- Ti$_{5}$Si$_{4}$ (P4$_{1}$2$_{1}$2): r2SCAN shear modulus 102 GPa, Young's modulus 250 GPa; vs experiment: Young's modulus 241 GPa (polycrystal, nanoindentation at 50 mN)
- iron tungstate (P-1): r²SCAN+U shear modulus 60 GPa, Young's modulus 159 GPa
- NdGaTe$_{2}$ (R-3m): r²SCAN+rVV10 shear modulus 24 GPa, Young's modulus 59 GPa
- RbNb$_{4}$O$_{5}$F (P4/mmm): r2SCAN shear modulus 100 GPa, Young's modulus 248 GPa
- perovskite HoVO$_{3}$: r²SCAN+U shear modulus 91 GPa, Young's modulus 238 GPa
- CdGa4Sb4Se (R3m): r2SCAN shear modulus 30 GPa, Young's modulus 76 GPa
- LiCaP (Pnma): r²SCAN+U shear modulus 40 GPa, Young's modulus 95 GPa
- BaMgCl$_{4}$ (I4$_{1}$/a): r²SCAN+rVV10 shear modulus 11.1 GPa, Young's modulus 29.9 GPa